First-principles data

rhombohedral Bi2Te3 (R-3m), +0.8% uniaxial strain along [0001] by rVV10 => average volume per atom 36.2 Å3/atom; vs expt.: unstrained Bi2Te3 (R-3m): volume 33.87 Å³/atom (diffraction)
FeSi2 (I4/mmm) by MACE-MPA-0 (machine-learned potential) => average volume per atom 11.0 Å3/atom; vs expt.: FeSi2 (P4/mmm): volume 12.47 Å³/atom (diffraction)